{"formula": "Cs2W3O9(TeO3)", "sg": "P63", "case": "on the r2SCAN+D4 structure", "xc": "r²SCAN", "remark": "of the electrons alone, at long wavelengths", "refractive index": 2.03, "birefringence": 0.154}
{"formula": "CdSiP2", "sg": "I-42d", "xc": "r2SCAN+D3", "longitudinal speed of sound [km/s]": 5.97, "transverse speed of sound [km/s]": 3.26, "Debye temperature [K]": 389, "measured": "Debye temperature 282 K (chalcopyrite)"}
{"formula": "terbium manganese oxide (TbMnO3)", "sg": "Pnma, No. 62", "xc": "DFT-LDA", "remark": "in its own antiferromagnetic order; 4f moments left out", "net magnetic moment [μB/atom]": 0.00}
{"formula": "brucite (Mg(OH)2)", "xc": "SCAN", "remark": "without LO-TO splitting", "highest zone-center phonon frequency [cm-1]": 3806, "measured": "highest zone-centre phonon 3698 cm⁻¹ (brucite, A2u O-H stretch, IR-active)"}
{"formula": "layered perovskite Sr2RuO4", "xc": "r2SCAN+rVV10", "elastic constant C33 [GPa]": 268, "elastic constant C44 [GPa]": 65.1, "elastic constant C66 [GPa]": 60.6, "measured": "C33 257.2 GPa (tetragonal layered perovskite, single crystal, 4 K, resonant ultrasound spectroscopy), C44 69.5 GPa (tetragonal layered perovskite, single crystal, 4 K, resonant ultrasound spectroscopy), C66 61.2 GPa (300 K, resonant ultrasound spectroscopy)"}
{"formula": "α-Bi2Te3", "xc": "r2SCAN+rVV10", "remark": "the highest polar mode's", "TO phonon at Γ [cm⁻¹]": 136}
{"formula": "smithsonite (ZnCO3)", "sg": "R-3c, No. 167", "xc": "optB86b-vdW", "formation energy [eV/atom]": -1.54, "measured": "formation enthalpy -820 kJ/mol (powder, 298.15 K, DSC heat of decarbonation)"}
{"formula": "cubic Si3N4", "xc": "PBE+D3", "theoretical least direct gap [eV]": 3.46, "measured": "band gap 4.8 eV (cubic spinel, powder, soft X-ray absorption and emission spectroscopy)"}
{"formula": "CdCl2-type NiI2", "sg": "R-3m", "xc": "r2SCAN+rVV10", "cohesive energy [eV per atom]": 2.94, "measured": "cohesive energy 2.48 eV per atom (heats of formation)"}
{"formula": "BN", "sg": "F-43m", "xc": "vdW-DF3-opt2", "formation energy [eV/atom]": -1.38, "measured": "formation enthalpy -266.1 kJ/mol, or -1.379 eV/atom (cubic (c-BN), 298 K)"}
{"formula": "B2 TlBr", "xc": "RPBE", "formation energy [eV/atom]": -0.86, "measured": "formation enthalpy -173.2 kJ/mol (298.15 K)"}
{"formula": "seligmannite (PbCuAsS3)", "xc": "B3LYP", "theoretical band gap [eV]": 2.11, "measured": "band gap 1.31 eV (orthorhombic)"}
{"formula": "BiTeI", "sg": "P3m1, No. 156", "xc": "RPBE", "remark": "it relaxed far from the starting structure", "highest phonon at Γ with LO-TO splitting [cm⁻¹]": 142}
{"formula": "β-Mo2N", "xc": "HSE", "net magnetic moment [μB/atom]": 0.00}
{"formula": "zircon-type EuVO4", "xc": "GGA-PBEsol", "net magnetic moment [μB/atom]": 1.00}
{"formula": "zinc-blende ZnSe", "xc": "SCAN", "TO phonon at Γ [cm⁻¹]": 207, "measured": "zone-centre TO phonon 213 cm⁻¹ (cubic, 298 K, Raman scattering)"}
{"formula": "δ-AuSn", "sg": "P63/mmc, No. 194", "xc": "BEEF-vdW", "lattice constant a [Å]": 4.460, "lattice constant c [Å]": 5.781, "measured": "a = 4.323, c = 5.523 Å (NiAs (B8) type, powder, X-ray diffraction)"}
{"formula": "vanadium chloride (VCl3)", "sg": "R-3, No. 148", "xc": "revPBE", "remark": "it relaxed far from the starting structure", "lattice constant a [Å]": 6.341, "lattice constant c [Å]": 23.744, "measured": "a = 6.01 Å (FeCl3 type, X-ray powder diffraction)"}
{"formula": "PbVO2(SeO3)F", "sg": "Pbca, No. 61", "xc": "optB88-vdW", "theoretical least direct gap [eV]": 2.66}
{"formula": "alabandite (MnS)", "xc": "GGA-PBEsol", "remark": "in its own antiferromagnetic order", "net magnetic moment [μB/atom]": 0.00}
{"formula": "chalcopyrite ZnSnAs2", "sg": "I-42d", "xc": "HSE", "formation energy [eV/atom]": -0.26, "measured": "formation enthalpy -58.6 kJ/mol, or -0.152 eV/atom"}
{"formula": "α-CoI2", "xc": "r²SCAN", "volume [Å³/atom]": 32.6}
{"formula": "huntite-type GdFe3(BO3)4", "xc": "optB88-vdW", "formation energy [eV/atom]": -2.31}
{"formula": "cesium gadolinium mercury selenide (CsGdHgSe3)", "sg": "Cmcm, No. 63", "case": "r2SCAN+rVV10 optimized structure", "xc": "TASK", "theoretical band gap [eV]": 2.47, "measured": "band gap 2.53 eV (orthorhombic, single crystal, (001) face)"}
{"formula": "olivine LiMgPO4", "xc": "r2SCAN0", "theoretical band gap [eV]": 8.98}
{"formula": "α-BaZn2As2", "xc": "rVV10", "lattice constant a [Å]": 10.152, "lattice constant b [Å]": 4.315, "lattice constant c [Å]": 11.047, "measured": "a = 10.01, b = 4.246, c = 10.91 Å (diffraction, on the paper's own axes)"}
{"formula": "rhombohedral Sb2Te3", "sg": "R-3m, No. 166", "xc": "HSEsol", "elastic constant C33 [GPa]": 32.1, "elastic constant C44 [GPa]": 19.2, "elastic constant C66 [GPa]": 30.1}
{"formula": "KAsSe2", "sg": "Cc, No. 9", "xc": "r2SCANh", "theoretical least direct gap [eV]": 2.48}
{"formula": "P-phase NaNbO3", "xc": "HSE06+D3", "lattice constant a [Å]": 5.436, "lattice constant b [Å]": 5.509, "lattice constant c [Å]": 15.300, "measured": "a = 5.503, b = 5.568, c = 15.516 Å (diffraction, on the paper's own axes)"}
{"formula": "Dy-211 (BaDy2CuO5)", "xc": "B3LYP", "remark": "4f levels left out", "theoretical least direct gap [eV]": 3.66}
{"formula": "zinc-blende AlAs", "sg": "F-43m, No. 216", "xc": "r2SCAN+D3", "lattice constant a [Å]": 5.653, "measured": "a = 5.661 Å (cubic, 300 K)"}
{"formula": "sigma-Ta2Al", "sg": "P42/mnm, No. 136", "xc": "PBE+D3", "formation energy [eV/atom]": -0.26, "measured": "formation enthalpy -34.2 kJ/mol (298 K, Knudsen effusion mass spectrometry)"}